Simulation summary

[GGA-PBEsol] tetragonal PbTiO3 (space group P4mm), +2% biaxial strain in the (001) plane, other dimensions held: ε(0) = 112.7; vs expt.: unstrained PbTiO3 (tetragonal perovskite, P4mm): static permittivity = 200 (298 K)
[GGA-PBEsol] AgTaO3 (space group R-3c), under uniaxial strain of +1.5% in the [0001] direction (remark: doubtful): ε(0) = 273.3; vs expt.: unstrained AgTaO3 (R-3c): static permittivity = 150 (powder, dielectric measurement at 1 MHz)
[PBE+D3(BJ)] InGaS2 (space group P-6m2) (remark: doubtful): ε(0) = 9.4
[r²SCAN] H4NF phase I, (0001) biaxial strain, ε∥ = +1%, ε⊥ = 0: ε(0) = 4.2
[GGA-PBE] alpha-quartz GeO2: ε(0) = 6.4; vs expt.: GeO2 (P42/mnm): static permittivity = 14.5 (single crystal, in the basal plane, infrared reflectance)
[PBE+D3(BJ)] ZrS2 (space group P-3m1), -1.5% biaxial strain in the (0001) plane, other dimensions held: ε(0) = 37.9; vs expt.: unstrained ZrS2 (CdI2 type, P-3m1): static permittivity = 34.5 (in the basal plane, 298 K, infrared reflectance)
[GGA-PBE] GeSiO4 (space group I-4), ε_biax = +2.25% in the (001) plane: ε(0) = 4.5
[GGA-PBE] MgZn3O4 (space group Pmm2), ε_biax = -0.75% in the (001) plane (remark: doubtful): ε(0) = 9.1
[GGA-PBEsol] anatase TiO2 (space group I41/amd), started as anatase: ε(0) = 48.5; vs expt.: static permittivity = 31 (anatase, average over directions)
[GGA-PBEsol] spinel Na2MoO4: ε(0) = 6.4; vs expt.: static permittivity = 4.1 (α, ceramic, at 13.394 GHz, sintered at 660 °C)
[r²SCAN] In2GaAlN4 (space group Cm) (remark: doubtful): ε(0) = 11.0
[GGA-PBE] HCdOCl (space group P63mc): ε(0) = 8.3
[GGA-PBEsol] rock-salt AgCl, (110) biaxial strain, ε∥ = +3%, ε⊥ = 0: ε(0) = 17.5; vs expt.: unstrained AgCl (rock salt (B1), Fm-3m): static permittivity = 12.3 (at 1 MHz)
[GGA-PBE] CsLuS2 (space group R-3m): ε(0) = 13.3
[GGA-PBE] half-Heusler TiPtGe (space group F-43m), under uniaxial strain of +2.4% in the [001] direction: ε(0) = 25.2
[PBE+D3(BJ)] 2H-WSe2 (space group P63/mmc), ε_biax = -1.5% in the (0001) plane: ε(0) = 13.3; vs expt.: unstrained WSe2 (P63/mmc): static permittivity = 9 (along c)
[GGA-PBEsol] BeZnS2 (space group R3m), ε_biax = +1% in the (0001) plane: ε(0) = 8.4
[GGA-PBEsol] HfZr3O8 (space group P-4m2): ε(0) = 54.7
[GGA-PBEsol] CsInS2 (space group I4/mcm): ε(0) = 8.3
[GGA-PBEsol] CaC2-type BaO2, under uniaxial strain of +2% in the [100] direction: ε(0) = 16.8; vs expt.: unstrained BaO2 (I4/mmm): static permittivity = 10.7 (298 K, at 2 MHz)
[GGA-PBEsol] SnSiO4 (space group Cmmm): ε(0) = 12.9
[GGA-PBEsol] ScTlS2 (space group P63/mmc): ε(0) = 27.8
[GGA-PBE] A-type La2O3: ε(0) = 30.9; vs expt.: static permittivity = 30 (hexagonal)
[GGA-PBEsol] anatase-type ZrO2: ε(0) = 15.5; vs expt.: ZrO2 (phase not stated): static permittivity = 25
[GGA-PBEsol] hexagonal GaP, under uniaxial strain of -0.5% in the [11-20] direction: ε(0) = 12.3; vs expt.: unstrained GaP (F-43m): static permittivity = 11.02 (low temperature, from fit to distant pair lines, donor-acceptor pair spectra)
[r²SCAN] ZrSi5N8 (space group R-3m): ε(0) = 22.8
[GGA-PBEsol] MgZnO2 (space group R3m), ε_biax = +0.8% in the (0001) plane: ε(0) = 7.7
[GGA-PBEsol] BaSrZr2O6 (space group Amm2): ε(0) = 63.0
[GGA-PBEsol] GaAl7P8 (space group Pm), +2% uniaxial strain along [010], other dimensions held: ε(0) = 11.0
[GGA-PBEsol] InAlN2 (space group P3m1), ε_biax = +1% in the (11-20) plane (remark: doubtful): ε(0) = 11.2
[r²SCAN] NaBiZr2O6 (space group R3), ε_biax = +2% in the (10-10) plane: ε(0) = 36.2
[GGA-PBE] BaSrOS (space group R3m): ε(0) = 24.0